Computed values

| Crystal | Symmetry | Method | Remark | Result | measured |
|---|---|---|---|---|---|
| HgZnSeTe | P3m1 | PBEsol | - | second-order elastic constant C<sub>44</sub> 15.19 GPa; Hill-averaged Poisson ratio 0.341; polycrystalline longitudinal sound velocity 3.292 km s⁻¹; S-wave velocity of the polycrystalline material 1.618 km s⁻¹; Θ<sub>D</sub> (elastic) 177.6 K | - |
| RuBiO<sub>3</sub> | R3c, rhombohedral | PBEsol | - | second-order elastic constant C<sub>44</sub> 88.45 GPa; Hill-averaged Poisson ratio 0.350 | - |
| AlLiO<sub>2</sub> | P4/mmm, tetragonal | PBEsol | - | second-order elastic constant C<sub>44</sub> 188.6 GPa | - |
| InNaF<sub>4</sub> | R-3m, rhombohedral | SevenNet-0 (machine-learned potential) | - | second-order elastic constant C<sub>44</sub> 28.00 GPa; Hill-averaged Poisson ratio 0.333; polycrystalline longitudinal sound velocity 4.440 km s⁻¹; S-wave velocity of the polycrystalline material 2.223 km s⁻¹; Θ<sub>D</sub> (elastic) 312.7 K | - |
| InGa2Al2As5 | R3m | PET-MAD-S 1.6 (machine-learned potential) | - | second-order elastic constant C<sub>44</sub> 32.19 GPa; Hill-averaged Poisson ratio 0.257; calculated Vickers hardness (empirical relation) 5.522 GPa; polycrystalline longitudinal sound velocity 4.862 km s⁻¹; S-wave velocity of the polycrystalline material 2.779 km s⁻¹; Θ<sub>D</sub> (elastic) 318.9 K | - |
| SnC<sub>3</sub>Si<sub>20</sub> | P3m1, trigonal | MACE-MPA-0 (machine-learned potential) | - | second-order elastic constant C<sub>44</sub> 33.14 GPa; maximum zone-centre phonon frequency ω<sub>max</sub> of the modelled cell 566.0 1/cm | - |
| MgZnSnGeO6 | R3 | rigid-ion Morse (force field) | - | second-order elastic constant C<sub>44</sub> 49.73 GPa; maximum zone-centre phonon frequency ω<sub>max</sub> of the modelled cell 807.9 1/cm; mixing enthalpy with respect to R3 MgZnSn<sub>2</sub>O<sub>6</sub> and R3 MgZnGe<sub>2</sub>O<sub>6</sub> 7.770 meV per atom; Hill-averaged Poisson ratio 0.302; polycrystalline longitudinal sound velocity 6.617 km s⁻¹; S-wave velocity of the polycrystalline material 3.526 km s⁻¹ | - |
| beta-Sn<sub>3</sub>N<sub>4</sub> | - | PBE | doubtful | second-order elastic constant C<sub>44</sub> 33.27 GPa; Hill-averaged Poisson ratio 0.352; calculated Vickers hardness (empirical relation) 5.228 GPa; polycrystalline longitudinal sound velocity 5.154 km s⁻¹; S-wave velocity of the polycrystalline material 2.465 km s⁻¹; Θ<sub>D</sub> (elastic) 320.0 K | Sn3N4 (Fd-3m): Vickers hardness = 11 GPa (load 1 N) |
| Si3Ge2Sn | P3m1 | GFN1-xTB (tight binding) | - | second-order elastic constant C<sub>44</sub> 25.49 GPa; Hill-averaged Poisson ratio 0.315; calculated Vickers hardness (empirical relation) 4.569 GPa | - |
| Co<sub>2</sub>IrTa | P4/mmm, tetragonal | PET-OMat-S (machine-learned potential) | - | second-order elastic constant C<sub>44</sub> 187.9 GPa; Hill-averaged Poisson ratio 0.249 | - |
| Mo<sub>3</sub>TaCN<sub>3</sub> | P3m1, trigonal | PET-OMat-S (machine-learned potential) | - | second-order elastic constant C<sub>44</sub> 221.4 GPa | - |
| In2TeSe | R3m | PBE+D4 | - | second-order elastic constant C<sub>44</sub> 11.80 GPa; Hill-averaged Poisson ratio 0.264 | - |
| WNbC | P3m1, trigonal | MACE-MPA-0 (machine-learned potential) | - | second-order elastic constant C<sub>44</sub> 43.90 GPa; Hill-averaged Poisson ratio 0.377; polycrystalline longitudinal sound velocity 5.225 km s⁻¹; S-wave velocity of the polycrystalline material 2.326 km s⁻¹; Θ<sub>D</sub> (elastic) 331.1 K | - |
| In<sub>3</sub>ScO<sub>6</sub> | R3, rhombohedral | PBE | - | second-order elastic constant C<sub>44</sub> 61.07 GPa; Hill-averaged Poisson ratio 0.322; polycrystalline longitudinal sound velocity 6.225 km s⁻¹; S-wave velocity of the polycrystalline material 3.191 km s⁻¹; Θ<sub>D</sub> (elastic) 453.1 K | - |
| BeGePAs | R3m, rhombohedral | MACE-MPA-0 (machine-learned potential) | - | second-order elastic constant C<sub>44</sub> 38.11 GPa; Hill-averaged Poisson ratio 0.299; polycrystalline longitudinal sound velocity 5.792 km s⁻¹; S-wave velocity of the polycrystalline material 3.104 km s⁻¹; Θ<sub>D</sub> (elastic) 387.4 K | - |
| BaNa<sub>4</sub>Cs | P-6m2, hexagonal | PET-MAD-S 1.6 (machine-learned potential) | - | second-order elastic constant C<sub>44</sub> 2.91 GPa; maximum zone-centre phonon frequency ω<sub>max</sub> of the modelled cell 121.7 1/cm; Hill-averaged Poisson ratio 0.287; polycrystalline longitudinal sound velocity 2.288 km s⁻¹; S-wave velocity of the polycrystalline material 1.250 km s⁻¹; Θ<sub>D</sub> (elastic) 111.8 K | - |
| Sn<sub>5</sub>Si<sub>4</sub>Ge | R3m, rhombohedral | PET-OMat-S (machine-learned potential) | - | second-order elastic constant C<sub>44</sub> 24.47 GPa; maximum zone-centre phonon frequency ω<sub>max</sub> of the modelled cell 355.1 1/cm; mixing enthalpy with respect to R3m SnGe and R3m SnSi 8.719 meV per atom | - |
| AlGaN<sub>2</sub> | P3m1, trigonal | r2SCAN | - | second-order elastic constant C<sub>44</sub> 106.6 GPa; Hill-averaged Poisson ratio 0.250; polycrystalline longitudinal sound velocity 8.798 km s⁻¹; S-wave velocity of the polycrystalline material 5.077 km s⁻¹; Θ<sub>D</sub> (elastic) 757.0 K | - |
| ScInAlGaO6 | R3 | MACE-MPA-0 (machine-learned potential) | - | second-order elastic constant C<sub>44</sub> 74.72 GPa; maximum zone-centre phonon frequency ω<sub>max</sub> of the modelled cell 640.2 1/cm; mixing enthalpy with respect to R3 ScInAl<sub>2</sub>O<sub>6</sub> and R3 ScInGa<sub>2</sub>O<sub>6</sub> 3.922 meV per atom; Hill-averaged Poisson ratio 0.290; polycrystalline longitudinal sound velocity 7.115 km s⁻¹; S-wave velocity of the polycrystalline material 3.868 km s⁻¹ | - |
| Pd<sub>2</sub>Pt<sub>3</sub> | R-3m, rhombohedral | MACE-MPA-0 (machine-learned potential) | - | second-order elastic constant C<sub>44</sub> 44.96 GPa | - |
| Si<sub>3</sub>Ge | P-4m2, tetragonal | PET-OMat-S (machine-learned potential) | - | second-order elastic constant C<sub>44</sub> 69.11 GPa | - |
| Ti<sub>2</sub>YS<sub>4</sub>I | P4/mmm, tetragonal | MACE-MPA-0 (machine-learned potential) | doubtful: it relaxed to a cell whose proportions differ from the given one's by over 8% | second-order elastic constant C<sub>44</sub> 6.70 GPa | - |
| PrCd<sub>2</sub>Mg | Fm-3m, cubic | PBE | - | second-order elastic constant C<sub>44</sub> 32.23 GPa; highest spin moment of any atom 2.098 μ_B; mixing enthalpy with respect to Fm-3m Mg<sub>3</sub>Pr and Fm-3m Cd<sub>3</sub>Pr -99.51 meV per atom; Hill-averaged Poisson ratio 0.293; polycrystalline longitudinal sound velocity 3.486 km s⁻¹; S-wave velocity of the polycrystalline material 1.887 km s⁻¹ | - |
| TaSiC2 | P3m1 | PET-MAD-S 1.6 (machine-learned potential) | - | second-order elastic constant C<sub>44</sub> 77.55 GPa; Hill-averaged Poisson ratio 0.285 | - |